At the DFT-PBEsol level, CuNi$_7$Sn$_8$ in P$\bar{3}$m1, no. 164 shows an atomic volume of 16.9 Å³/atom.
At the DFT-HSE06 level, Sc$_2$FeAlC in P4/mmm, no. 123 (at a pressure of 3 GPa) shows an atomic volume of 14.5 Å³/atom.
At the PET-OMat-S (machine-learned potential) level, BaLi$_2$GeS$_4$ in I$\bar{4}$2m, no. 121 shows an atomic volume of 23.0 Å³/atom.
According to rVV10, C$_4$H$_5$IN$_2$O in P$\bar{1}$, no. 2 has an atomic volume of 11.7 Å³/atom. Experiment gives it a volume of 12.42 Å³/atom (296 K, diffraction).
At the DFT-HSE06 level, Li3ScAs2 in P-3m1 shows an atomic volume of 15.9 Å³/atom.
According to DFT-PBEsol, WNi$_4$Al in F$\bar{4}$3m, no. 216 has an atomic volume of 11.7 Å³/atom.
At the PET-MAD-S 1.6 (machine-learned potential) level, In$_2$Al$_4$P$_3$Sb$_3$ in P3m1, no. 156 shows an atomic volume of 26.4 Å³/atom.
At the DFT-r2SCAN level, BaCa$_2$Sn in Cmcm, no. 63 shows an atomic volume of 40.0 Å³/atom.
At the DFT (LDA) level, Li2NiO2 in P-3m1 (spins parallel) shows an atomic volume of 7.9 Å³/atom. In experiments on Li2NiO2 (Immm), the volume is 9.39 Å³/atom (diffraction).
At the SevenNet-l3i5 (machine-learned potential) level, CaSbO$_3$ in C2/m, no. 12 shows an atomic volume of 13.9 Å³/atom.
At the DFT-PBEsol level, LiSeO$_2$F in P2$_1$/m, no. 11 shows an atomic volume of 13.5 Å³/atom.
According to rSCAN, NaLiZnS$_2$ in P3m1, no. 156 (under biaxial strain of -0.75% in the (0001) plane) has an atomic volume of 18.0 Å³/atom.
According to r²SCAN-L, LaYAgAl in P4mm, no. 99 has an atomic volume of 25.5 Å³/atom.
At the r²SCAN+D3(BJ) level, Ga$_2$S$_3$ in R$\bar{3}$m, no. 166 (at a pressure of 1.5 GPa) shows an atomic volume of 18.1 Å³/atom. In the lab, Ga2S3 (Cc) at ambient pressure shows a volume of 21.34 Å³/atom (294 K, diffraction).
According to DFT-r2SCAN, Ru7Co in Fm-3m (+0.8% biaxial strain in the (001) plane) has an atomic volume of 13.3 Å³/atom.
According to DFT-HSE06, phenacite-type Zn$_2$GeO$_4$ (uniaxial [0001] strain of -3%) has an atomic volume of 13.3 Å³/atom. In experiments on unstrained Zn2GeO4 (R-3), the volume is 13.41 Å³/atom (diffraction).
According to HSEsol+SOC, Zn2InSb2 in I4/mmm has an atomic volume of 24.3 Å³/atom.
At the optB86b-vdW level, MgBe$_2$S$_3$ in Cc, no. 9 shows an atomic volume of 16.9 Å³/atom.
At the DFT-HSE06 level, ordered Hf$_{0.5}$Ti$_{0.5}$O$_2$ in I$\bar{4}$m2, no. 119 (remark: doubtful: two programs disagree under PBEsol) shows an atomic volume of 12.6 Å³/atom.
At the DFT-r2SCAN level, SrPtGe$_2$ in R$\bar{3}$m, no. 166 shows an atomic volume of 21.9 Å³/atom.
According to DFT-r2SCAN, Sc$_2$Cu$_2$Al$_2$InSn in Cmmm, no. 65 (under biaxial strain of +2.25% in the (100) plane) has an atomic volume of 18.3 Å³/atom.
According to MACE-MPA-0 (machine-learned potential), Pt$_2$CuAl in P2/m, no. 10 has an atomic volume of 14.5 Å³/atom.
At the DFT-r2SCAN level, WTa$_4$ in C2/m, no. 12 shows an atomic volume of 17.6 Å³/atom.
At the MACE-MPA-0 (machine-learned potential) level, PbGe3O8 in C2/m shows an atomic volume of 10.9 Å³/atom.
At the OFR2 level, Ti$_2$CoPtSi$_2$ in R3m, no. 160 shows an atomic volume of 15.6 Å³/atom.
At the HSE06+D3(BJ) level, NbPt$_4$Se$_8$Te$_2$ in P3m1, no. 156 (at a pressure of 2 GPa) shows an atomic volume of 19.7 Å³/atom.
According to PBEsol0, AuBiTe in C2/c has an atomic volume of 28.0 Å³/atom.
According to BEEF-vdW, MgLaFe in C2/m (at 2 GPa) has an atomic volume of 23.1 Å³/atom.
According to DFT-r2SCAN, Hf2Te in C2/m (+1% biaxial strain in the (001) plane) has an atomic volume of 24.4 Å³/atom.
At the DFT-PBEsol level, YScTi$_2$V$_2$Ir$_4$ in C222, no. 21 (under biaxial strain of -1.5% in the (001) plane) shows an atomic volume of 17.6 Å³/atom.
At the DFT-r2SCAN level, CdCrF$_6$ in R$\bar{3}$, no. 148 shows an atomic volume of 13.3 Å³/atom. As measured, CdCrF6 (R-3) has a volume of 13.42 Å³/atom (diffraction).
According to DFT-PBEsol, V$_6$PdPt in Pm$\bar{3}$, no. 200 has an atomic volume of 13.4 Å³/atom.